Computed values

Sn2O3 (P21/c)
functional: LAK
volume: 14.4 Å³ per atom

RhCu (Pmma, No. 51)
functional: PET-OMat-S (machine-learned potential)
volume: 13.2 Å³ per atom

In2GaP3 (P3m1, No. 156), -1% (0001) biaxial strain
functional: MACE-MPA-0 (machine-learned potential)
volume: 24.5 Å³ per atom

TaVN2 (P4/mmm)
functional: GGA-PBE
remark: doubtful
volume: 9.9 Å³ per atom

Ir2Ni2GeSi (P-6m2, No. 187)
functional: PET-OMat-S (machine-learned potential)
volume: 12.8 Å³ per atom

AgAu2Sb2 (I4/mmm, No. 139)
functional: GGA-PBE
volume: 23.4 Å³ per atom

ZnGa2GeO6 (I4/m)
functional: GGA-PBEsol
volume: 10.9 Å³ per atom

LiLaAg4Ge4 (P4mm, No. 99)
functional: MACE-MPA-0 (machine-learned potential)
volume: 21.4 Å³ per atom

SiGe (P-6m2), -0.5% biaxial strain in the (10-10) plane
functional: Tersoff (force field)
volume: 21.1 Å³ per atom

L12 Pt3In (Pm-3m, No. 221)
functional: GGA-PBEsol
volume: 15.9 Å³ per atom
observed: volume = 15.86 Å³/atom (diffraction)

AlWCAs (P3m1, No. 156)
functional: PET-OMAD-S (machine-learned potential)
volume: 16.1 Å³ per atom

HfRuSi4 (Amm2, No. 38), pressure: 4 GPa
functional: PET-OMat-S (machine-learned potential)
volume: 14.5 Å³ per atom

Ba2ScNbO6 (P4/mmm)
functional: r²SCAN
volume: 14.1 Å³ per atom

alpha-cobalt sulfate, ferromagnetic order
functional: r²SCAN
volume: 11.0 Å³ per atom
observed: CoSO4 (Pnma): volume = 11.45 Å³/atom (diffraction)

Ti8O13 (R-3, No. 148)
functional: MACE-MPA-0 (machine-learned potential)
volume: 11.8 Å³ per atom

ZnAl2O4 spinel (Fd-3m), -3% biaxial strain in the (001) plane
functional: MACE-MPA-0 (machine-learned potential)
volume: 9.5 Å³ per atom
observed: unstrained ZnAl2O4 (Fd-3m): volume = 9.44 Å³/atom (diffraction)